Calculated properties

rock-salt NaBr (Fm-3m) | GGA-PBEsol | polycrystalline shear modulus in the Voigt-Reuss-Hill approximation 12.50 GPa | VRH-averaged elastic modulus E 31.57 GPa | single-crystal elastic constant C11 47.12 GPa | single-crystal elastic constant C12 9.76 GPa | single-crystal elastic constant C44 9.50 GPa | ν_H 0.263; vs experimental value: shear modulus = 11.91 GPa (rock salt, 298 K, Hill average of single-crystal elastic constants, ultrasonic pulse), Young's modulus = 28 GPa (cubic, polycrystal, 293 K), C11 = 38.7 GPa (rock-salt, single crystal, 293 K), C12 = 10.13 GPa (single crystal, 298 K), C44 = 9.7 GPa (rock-salt, single crystal, 293 K), Poisson's ratio = 0.26 (cubic, 293 K, polycrystal average from single-crystal data)
YSc2InN4 (I4/mmm) | PET-MAD-S 1.6 (machine-learned potential) | polycrystalline shear modulus in the Voigt-Reuss-Hill approximation 122.5 GPa | VRH-averaged elastic modulus E 299.9 GPa | single-crystal elastic constant C11 330.6 GPa | single-crystal elastic constant C12 92.58 GPa | single-crystal elastic constant C13 112.9 GPa | single-crystal elastic constant C33 336.5 GPa
ZrTiCu2 (Cm) | EAM (force field) (remark: doubtful: it relaxed to a cell whose proportions differ from the given one's by over 8%) | polycrystalline shear modulus in the Voigt-Reuss-Hill approximation 21.25 GPa | VRH-averaged elastic modulus E 59.90 GPa
Li16Nb2P8O (R-3) | MACE-MPA-0 (machine-learned potential) | polycrystalline shear modulus in the Voigt-Reuss-Hill approximation 29.63 GPa | VRH-averaged elastic modulus E 74.27 GPa | single-crystal elastic constant C11 88.62 GPa | single-crystal elastic constant C12 27.39 GPa | single-crystal elastic constant C13 32.26 GPa | single-crystal elastic constant C33 90.61 GPa
CdIn2 intermetallic (C2/m) | PET-OMAD-S (machine-learned potential) (remark: doubtful: it relaxed to a cell whose proportions differ from the given one's by over 8%) | polycrystalline shear modulus in the Voigt-Reuss-Hill approximation 3.46 GPa | VRH-averaged elastic modulus E 10.11 GPa | single-crystal elastic constant C11 54.22 GPa | single-crystal elastic constant C12 38.08 GPa | single-crystal elastic constant C13 36.57 GPa | single-crystal elastic constant C33 50.64 GPa
CsRbSr2Cl6 (cesium rubidium strontium chloride) (Amm2) | GGA-PBE | polycrystalline shear modulus in the Voigt-Reuss-Hill approximation 7.47 GPa | VRH-averaged elastic modulus E 19.56 GPa | frequency of the highest optical mode at Γ in the computed cell 213.7 1/cm | formation energy referenced to the Cmcm phases of CsSrCl3 and RbSrCl3 0.914 meV/atom | ν_H 0.309 | polycrystalline P-wave velocity 3.042 km/s
Ca2TiSnO6 (calcium titanium tin oxide) (P4/mmm) | rigid-ion Morse (force field) | polycrystalline shear modulus in the Voigt-Reuss-Hill approximation 98.54 GPa | VRH-averaged elastic modulus E 247.2 GPa | single-crystal elastic constant C11 302.4 GPa | single-crystal elastic constant C12 104.3 GPa | single-crystal elastic constant C13 99.02 GPa | single-crystal elastic constant C33 300.7 GPa
Cd3ZnSe4 (cadmium zinc selenide) (Pmm2) | Stillinger-Weber (force field) | polycrystalline shear modulus in the Voigt-Reuss-Hill approximation 30.86 GPa | VRH-averaged elastic modulus E 78.37 GPa
Cu2GaBSe4 (I-4) | MACE-MPA-0 (machine-learned potential) | polycrystalline shear modulus in the Voigt-Reuss-Hill approximation 29.01 GPa | VRH-averaged elastic modulus E 76.38 GPa | single-crystal elastic constant C11 94.15 GPa | single-crystal elastic constant C12 55.89 GPa | single-crystal elastic constant C13 57.34 GPa | single-crystal elastic constant C33 94.27 GPa
cubic BaZrO3 | optB88-vdW | polycrystalline shear modulus in the Voigt-Reuss-Hill approximation 97.42 GPa | VRH-averaged elastic modulus E 242.2 GPa | single-crystal elastic constant C11 307.4 GPa | single-crystal elastic constant C12 81.85 GPa | single-crystal elastic constant C44 88.34 GPa | ν_H 0.243; vs experimental value: shear modulus = 103 GPa (cubic perovskite), Young's modulus = 240.5 GPa (polycrystal, 96% dense, 298 K), Poisson's ratio = 0.31
AlGaAsSb (Pm) | PET-OMat-S (machine-learned potential) | polycrystalline shear modulus in the Voigt-Reuss-Hill approximation 32.03 GPa | VRH-averaged elastic modulus E 80.04 GPa | frequency of the highest optical mode at Γ in the computed cell 347.4 1/cm | ν_H 0.250 | hardness (Vickers, empirical estimate) 4.836 GPa | polycrystalline P-wave velocity 4.602 km/s
TaMoN2 (tantalum molybdenum nitride) (Imm2) | MACE-MPA-0 (machine-learned potential) | polycrystalline shear modulus in the Voigt-Reuss-Hill approximation 165.7 GPa | VRH-averaged elastic modulus E 435.9 GPa
HfTi2N3 (hafnium titanium nitride) (P-3m1) | PET-OMAD-S (machine-learned potential) | polycrystalline shear modulus in the Voigt-Reuss-Hill approximation 154.5 GPa | VRH-averaged elastic modulus E 385.5 GPa | single-crystal elastic constant C11 440.2 GPa | single-crystal elastic constant C12 125.3 GPa | single-crystal elastic constant C13 185.2 GPa | single-crystal elastic constant C33 419.2 GPa
zinc-blende SiGe | r²SCAN | polycrystalline shear modulus in the Voigt-Reuss-Hill approximation 63.88 GPa | VRH-averaged elastic modulus E 153.0 GPa | single-crystal elastic constant C11 148.9 GPa | single-crystal elastic constant C12 52.04 GPa | single-crystal elastic constant C44 76.91 GPa
CsKTeCl6 (F-43m) | PET-OMAD-S+D3(BJ) (machine-learned potential) | polycrystalline shear modulus in the Voigt-Reuss-Hill approximation 8.91 GPa | VRH-averaged elastic modulus E 22.72 GPa | frequency of the highest optical mode at Γ in the computed cell 294.8 1/cm
SnGeSi6O16 (Fmmm) | SevenNet-l3i5 (machine-learned potential) | polycrystalline shear modulus in the Voigt-Reuss-Hill approximation 156.9 GPa | VRH-averaged elastic modulus E 393.3 GPa | frequency of the highest optical mode at Γ in the computed cell 902.5 1/cm | formation energy referenced to the Pmmm phases of GeSi3O8 and SnSi3O8 0.733 meV/atom
NiAg3Al6 (P-3m1) | MACE-MPA-0 (machine-learned potential) | polycrystalline shear modulus in the Voigt-Reuss-Hill approximation 24.94 GPa | VRH-averaged elastic modulus E 68.23 GPa | single-crystal elastic constant C11 133.8 GPa | single-crystal elastic constant C12 70.63 GPa | single-crystal elastic constant C13 56.37 GPa | single-crystal elastic constant C33 142.1 GPa
Sr4H7F (P-43m) | PET-MAD-S 1.6 (machine-learned potential) | polycrystalline shear modulus in the Voigt-Reuss-Hill approximation 31.97 GPa | VRH-averaged elastic modulus E 75.36 GPa | frequency of the highest optical mode at Γ in the computed cell 1068 1/cm | formation energy referenced to the Fm-3m phases of SrF2 and SrH2 1.419 meV/atom | ν_H 0.179 | polycrystalline P-wave velocity 5.076 km/s
In4GaAlAs5P (Cm) | PET-OMAD-S (machine-learned potential) | polycrystalline shear modulus in the Voigt-Reuss-Hill approximation 28.93 GPa | VRH-averaged elastic modulus E 74.71 GPa | frequency of the highest optical mode at Γ in the computed cell 331.8 1/cm | formation energy referenced to the Cm phases of In4GaAlAs6 and In4GaAlP6 3.601 meV/atom | ν_H 0.291 | hardness (Vickers, empirical estimate) 4.368 GPa
ZrTiSi2 (zirconium titanium silicide) (Pmc21) | PET-OMat-S (machine-learned potential) | polycrystalline shear modulus in the Voigt-Reuss-Hill approximation 87.78 GPa | VRH-averaged elastic modulus E 217.9 GPa
Sc2InAl2N5 (scandium indium aluminum nitride) (C2/m) | SevenNet-l3i5 (machine-learned potential) | polycrystalline shear modulus in the Voigt-Reuss-Hill approximation 97.60 GPa | VRH-averaged elastic modulus E 249.3 GPa | ν_H 0.277 | polycrystalline P-wave velocity 7.875 km/s | transverse elastic wave velocity in the polycrystal 4.374 km/s | Debye temperature (elastic) 658.2 K
Ba2TiSnO6 (barium titanium tin oxide) (Fm-3m) | rigid-ion Morse (force field) | polycrystalline shear modulus in the Voigt-Reuss-Hill approximation 88.36 GPa | VRH-averaged elastic modulus E 223.6 GPa | formation energy referenced to the Pm-3m phases of BaSnO3 and BaTiO3 -4.993 meV/atom | ν_H 0.265 | polycrystalline P-wave velocity 6.443 km/s | transverse elastic wave velocity in the polycrystal 3.643 km/s
bcc Fe (Im-3m) | EAM (force field) | polycrystalline shear modulus in the Voigt-Reuss-Hill approximation 80.37 GPa | VRH-averaged elastic modulus E 207.7 GPa | single-crystal elastic constant C11 227.7 GPa | single-crystal elastic constant C12 135.7 GPa | single-crystal elastic constant C44 116.8 GPa | ν_H 0.292; vs experimental value: shear modulus = 83 GPa (bcc), Young's modulus = 211 GPa (ferrite (bcc), 293 K, dynamic technique), C11 = 226 GPa (α, 298 K), C12 = 134.7 GPa (α, single crystal), C44 = 116 GPa (bcc, 250 K), Poisson's ratio = 0.291 (treated as isotropic solid)
In3GaN4 (indium gallium nitride) (P-43m) | SevenNet-l3i5 (machine-learned potential) | polycrystalline shear modulus in the Voigt-Reuss-Hill approximation 56.30 GPa | VRH-averaged elastic modulus E 148.6 GPa | formation energy referenced to the F-43m phases of InN and GaN 23.89 meV/atom | ν_H 0.320 | hardness (Vickers, empirical estimate) 8.502 GPa | polycrystalline P-wave velocity 5.704 km/s
CdInAlO4 (cadmium indium aluminum oxide) (R3m) | SevenNet-0+D3(BJ) (machine-learned potential) | polycrystalline shear modulus in the Voigt-Reuss-Hill approximation 31.61 GPa | VRH-averaged elastic modulus E 88.76 GPa | single-crystal elastic constant C11 198.0 GPa | single-crystal elastic constant C12 117.2 GPa | single-crystal elastic constant C13 127.4 GPa | single-crystal elastic constant C33 263.0 GPa
Ni3Sn2Sb2 (nickel tin antimonide) (C2/m) | MACE-MPA-0 (machine-learned potential) | polycrystalline shear modulus in the Voigt-Reuss-Hill approximation 43.28 GPa | VRH-averaged elastic modulus E 112.3 GPa | ν_H 0.297 | polycrystalline P-wave velocity 4.223 km/s | transverse elastic wave velocity in the polycrystal 2.267 km/s | Debye temperature (elastic) 284.9 K
ZrTiS6 (Pm) | PET-MAD-S 1.6+D3(BJ) (machine-learned potential) | polycrystalline shear modulus in the Voigt-Reuss-Hill approximation 25.66 GPa | VRH-averaged elastic modulus E 63.28 GPa | formation energy referenced to the P21/m phases of TiS3 and ZrS3 16.94 meV/atom | ν_H 0.233
NbMoReS6 (niobium molybdenum rhenium sulfide) (Cm) | PET-MAD-S 1.6+D3(BJ) (machine-learned potential) | polycrystalline shear modulus in the Voigt-Reuss-Hill approximation 33.43 GPa | VRH-averaged elastic modulus E 82.47 GPa | ν_H 0.234
Si3Ge (P-4m2) | PET-OMAD-S (machine-learned potential) | polycrystalline shear modulus in the Voigt-Reuss-Hill approximation 48.14 GPa | VRH-averaged elastic modulus E 120.8 GPa | alloy formation energy referenced to the Fd-3m phases of silicon and germanium 7.324 meV/atom | ν_H 0.255 | polycrystalline P-wave velocity 6.804 km/s | transverse elastic wave velocity in the polycrystal 3.902 km/s
PtPdCu2 intermetallic (C2/m) | SevenNet-l3i5 (machine-learned potential) | polycrystalline shear modulus in the Voigt-Reuss-Hill approximation 56.61 GPa | VRH-averaged elastic modulus E 153.5 GPa | ν_H 0.356 | polycrystalline P-wave velocity 4.447 km/s | transverse elastic wave velocity in the polycrystal 2.102 km/s | Debye temperature (elastic) 293.0 K
TiVCo2Si2 (titanium vanadium cobalt silicide) (P21/m) | PET-OMat-S (machine-learned potential) | polycrystalline shear modulus in the Voigt-Reuss-Hill approximation 98.70 GPa | VRH-averaged elastic modulus E 252.0 GPa
AlIn7O12 (aluminum indium oxide) (P1) | MACE-MPA-0+D3(BJ) (machine-learned potential) | polycrystalline shear modulus in the Voigt-Reuss-Hill approximation 71.92 GPa | VRH-averaged elastic modulus E 188.8 GPa | frequency of the highest optical mode at Γ in the computed cell 616.8 1/cm | formation energy referenced to the Pbcn phases of In2O3 and Al2O3 28.54 meV/atom | ν_H 0.313 | polycrystalline P-wave velocity 6.101 km/s